{"formula": "Sc3Cd2AgSn3", "sg": "Amm2", "xc": "PBEsol", "volume [Å³/atom]": 21.8}
{"formula": "Y3Ru", "sg": "Pnma", "case": "(010) surface, 13.6 Å film", "xc": "PBEsol", "surface energy [J/m2]": 1.10}
{"formula": "hexagonal tungsten bronze-type AlF3", "case": "Ge_Al defect (site 1 of 2), on 1 of 6 sublattice sites", "xc": "PBEsol+D3(BJ)", "remark": "doubtful", "calculated widest gap near the Fermi level [eV]": 3.874, "experiment": "undoped AlF3 (R-3c): band gap = 11.0 eV (approximate value)"}
{"formula": "MoWGe2Si2 (100)", "sg": "C2/m", "case": "16.2 Å thick layer", "xc": "PBE", "calculated band gap [eV]": 0.00}
{"formula": "Ti3NbC4", "sg": "Pmmm", "xc": "PBEsol", "density of states within about 0.4 eV of the Fermi level [states/eV per atom]": 0.246}
{"formula": "YF3", "sg": "Pm-3m", "case": "Sn_Y defect, on 1 of 8 sublattice sites", "xc": "vdW-DF2", "remark": "doubtful", "net spin moment of the cell [μB]": 0.457, "largest spin moment on one atom [μB]": 0.171}
{"formula": "Y2ScAlN4", "sg": "R3m", "case": "(11-20) surface, 8.1 Å film", "xc": "LDA", "electron affinity [eV]": 2.54}
{"formula": "AlIn6P2As5", "sg": "P1", "case": "Vac_In (q = 0) defect (site 6 of 6), 28-atom cell, chemical potentials of the pure elements", "xc": "PBE", "remark": "doubtful: it includes the strain energy of another functional's geometry", "formation energy [eV]": 2.90}
{"formula": "molysite (FeCl3)", "xc": "optB88-vdW", "remark": "not the ground state", "volume [Å³/atom]": 23.1, "experiment": "volume = 23.04 Å³/atom (diffraction)"}
{"formula": "VHfSi", "sg": "P4/nmm", "case": "Zr_Hf defect, Zr doping level: 12.5%", "xc": "r2SCAN", "lattice constant a [Å]": 3.649, "lattice constant c [Å]": 7.155, "mean distance from the doped site to its 5 nearest neighbours [Å]": 2.733, "change in volume per atom [%]": 0.357}
{"formula": "TiTaSi2", "sg": "Immm", "case": "(100) surface, 5.4 Å film", "xc": "PET-OMat-S (machine-learned potential)", "surface energy [J/m2]": 1.91}
{"formula": "rocksalt TaC (001)", "case": "11.1 Å thick layer", "xc": "MS2", "remark": "doubtful: it includes the strain energy of another functional's geometry", "surface energy [J/m2]": 1.79, "experiment": "TaC (phase not stated): mean surface energy = 1.29 J/m² (1373 K)"}